Computed values

Formula  Symmetry  Case  Method  Remark  Result  observed
BiTlF$_6$  Fm-3m  uniaxial strain ε = -2.4% along [001]  HSE06  -  mean electron effective mass 0.42 m_e  -
Cd$_3$HgSe$_4$  Pm-3m  -  HSE06  -  volume 23.1 Å³/atom  -
BiNbO$_4$  I4$_1$/a  -  HSE06+BSE  -  binding energy of the lowest direct exciton 0.407 eV; energy of the lowest bright exciton 3.955 eV; refractive index at 589 nm with excitons 2.517  -
W$_2$S$_2$SeTe  P3m1  -3% (0001) biaxial strain  PBE0@PBE  -  calculated smallest direct gap 2.531 eV  -
β-brass (CuZn)  Pm-3m  -  r²SCAN  -  volume 12.5 Å³/atom  volume = 12.77 Å³/atom (diffraction)
PtPd$_2$Zn$_6$  C2/m  -  PBEsol  -  density of states within about 0.2 eV of the Fermi level 0.253 states/eV per atom  -
CdZrF$_6$  P-31c  -0.5% (0001) biaxial strain  r²SCAN  -  calculated band gap 6.58 eV  -
Na$_2$FeC$_5$N$_6$H$_4$O$_3$  Pnnm  -2% (001) biaxial strain  LDA  doubtful  hole mass (harmonic mean over directions) 5.221 m_e  -
Co$_3$GeSi  Cmcm  -1.6% (001) biaxial strain  PBEsol  doubtful  energy relative to the unstrained cell 6.429 meV/atom  -
Bi2Ir2O7  Fd-3m  +1.6% uniaxial strain along [111]  r²SCAN  -  density of states within about 0.4 eV of the Fermi level 0.337 states/eV per atom; energy relative to the unstrained cell 2.196 meV/atom; uniaxial stress, positive in tension 3.738 GPa  -
RuGeO$_4$  Cmmm  -  PBEsol  doubtful: the average over energy may be far from the value at the Fermi level itself, and can even change the other way  density of states within about 0.2 eV of the Fermi level 0.515 states/eV per atom  -
Mn$_2$Co$_3$NiAu$_2$N  Fmm2  -2.25% (001) biaxial strain  HSE06  -  calculated band gap 0.00 eV  -
ZnO  P3m1  +1.2% (0001) biaxial strain  PBEsol  -  volume 12.0 Å³/atom  unstrained ZnO (P63mc): volume = 11.90 Å³/atom (293 K, diffraction)
LaMoN$_3$  Ama2  -  PBEsol  -  median energy of the optical transitions 4.493 eV  -
MnNi$_4$  I4/m  -  LDA  doubtful  formation energy 0.00 eV/atom  -
MnSe  P-3m1  -  LDA  not the ground state  density of states within about 0.2 eV of the Fermi level 0.807 states/eV per atom; mean Fermi velocity 2.915 10⁵ m/s; spin polarisation near the Fermi level 31.81 %; largest spin moment on one atom 2.158 μB  -
Mg2HgZnS4  Cm  -  HSE06  -  calculated band gap 2.43 eV  -
MgB$_2$GeN$_4$  I-42m  -  RPA@r2SCAN  -  formation energy -0.55 eV/atom  -
Ti$_5$Mg$_3$  Cmmm  -  r²SCAN  -  volume 18.5 Å³/atom  -
Zr$_3$Ru$_3$Si$_2$Ge  P-6  -  PET-OMAD-S (machine-learned potential)  -  energy relative to the P-62m order with 50% unlike pairs -49.18 meV/atom  -
Xe  P6$_3$/mmc  -  PET-OMAD-S+D3(BJ) (machine-learned potential)  -  volume 55.1 Å³/atom  -
NaCl-type SnSe  -  +0.75% (111) biaxial strain  r²SCAN  -  energy relative to the unstrained cell 0.583 meV/atom; mean in-plane stress, positive in tension 0.581 GPa  -
CaPtP$_6$  C2/m  lattice fixed to that of SrPtP$_6$  WC  -  calculated smallest direct gap 0.549 eV  -
Ta$_2$Al$_3$  Cmcm  pressurized to 15 GPa  r²SCAN  -  longest distance from Ta to its first shell of neighbours 2.997 Å; change in volume -7.788 %  -